DFT results

Calculations on CSi7 (Cm) with PET-OMat-S (machine-learned potential) yield a mean atomic volume of 17.5 Å3/atom.
With PET-OMat-S (machine-learned potential), we obtain for PbSi2C3 (I-4m2, #119) a mean atomic volume of 12.8 Å3/atom.
Experimentally, unstrained Ag2O (Pn-3m) has a volume of 17.50 Å³/atom (diffraction). With DFT-LDA, we obtain for hexagonal Ag2O (P-3m1) (+1.5% biaxial strain in the (0001) plane) a mean atomic volume of 13.6 Å3/atom.
With MACE-MPA-0 (machine-learned potential), we obtain for RuCaO2S (P4/mmm, #123) a mean atomic volume of 15.7 Å3/atom.
With PET-MAD-S 1.6 (machine-learned potential), we obtain for Al5CuNbTi (P4/mmm, #123) (under biaxial strain of +1% in the (001) plane) a mean atomic volume of 15.6 Å3/atom.
With r2SCAN meta-GGA, we obtain for Al7Pd3 (Im-3m, #229) a mean atomic volume of 16.6 Å3/atom.
Calculations on CsCl-type ruthenium monosilicide with DFT (PBE) yield a mean atomic volume of 12.7 Å3/atom.
Calculations on MoZrSi2 (R-3m, #166) with PET-MAD-S 1.6 (machine-learned potential) yield a mean atomic volume of 17.3 Å3/atom.
With MACE-MPA-0 (machine-learned potential), we obtain for Zr2SrBaO6 (Cmcm, #63) (under biaxial strain of -0.8% in the (001) plane) a mean atomic volume of 14.8 Å3/atom.
With DFT (PBEsol), we obtain for HfRhSiP (P4/nmm) a mean atomic volume of 15.2 Å3/atom.
In the lab, unstrained Mn2V2O7 (C2/m) shows a volume of 12.85 Å³/atom (diffraction). Calculations on beta-manganese pyrovanadate (C2/m, #12) (uniaxially strained by -2.4% along [010]) with vdW-DF yield a mean atomic volume of 13.1 Å3/atom.
When HgSO4 (Pmn21) is measured, the volume is 12.65 Å³/atom (diffraction). Calculations on HgSO4 (mercuric sulfate) (F-43m, #216) with DFT (PBE) yield a mean atomic volume of 25.6 Å3/atom.
Calculations on Cu3Mg3As4 (P-43m, #215) with PET-OMAD-S (machine-learned potential) yield a mean atomic volume of 19.6 Å3/atom.
Calculations on W2TiTa2C5 (C2/m, #12) with DFT (PBEsol) yield a mean atomic volume of 10.5 Å3/atom.
With PET-MAD-S 1.6 (machine-learned potential), we obtain for CdHgS2 (P-4m2) a mean atomic volume of 25.8 Å3/atom.
Calculations on Cd7HgS6Te2 (P3m1, #156) (under biaxial strain of +1% in the (0001) plane) with PBE+D3(BJ) yield a mean atomic volume of 27.3 Å3/atom.
Calculations on full-Heusler FeCo2Si with r2SCAN meta-GGA yield a mean atomic volume of 11.0 Å3/atom.
As measured, unstrained Cu2ZnSiS4 (Pmn21) has a volume of 18.26 Å³/atom (296 K, diffraction). Calculations on Cu2ZnSiS4 (copper zinc silicon sulfide) (Pmn21, #31) (under biaxial strain of -3.6% in the (001) plane) with DFT (PBEsol) yield a mean atomic volume of 16.8 Å3/atom.
With PET-MAD-S 1.6 (machine-learned potential), we obtain for Al7P2As5 (R3m, #160) (under biaxial strain of -0.5% in the (0001) plane) a mean atomic volume of 22.1 Å3/atom.
Calculations on HgPtMg2 (P63/mmc, #194) with PET-OMAD-S (machine-learned potential) yield a mean atomic volume of 19.2 Å3/atom.
With PET-OMAD-S (machine-learned potential), we obtain for HfZrCN (R3m) a mean atomic volume of 12.0 Å3/atom.
As measured, unstrained InSb (F-43m) has a volume of 34.12 Å³/atom (diffraction). Calculations on InSb (indium(III) antimonide) (uniaxially strained by -0.5% along [111]) with PBE+D3 yield a mean atomic volume of 35.9 Å3/atom.
Calculations on InTi (P-6m2, #187) with DFT (PBE) yield a mean atomic volume of 20.2 Å3/atom.
With PBE+D3(BJ), we obtain for MoTaV2S8 (P-6m2, #187) a mean atomic volume of 17.4 Å3/atom.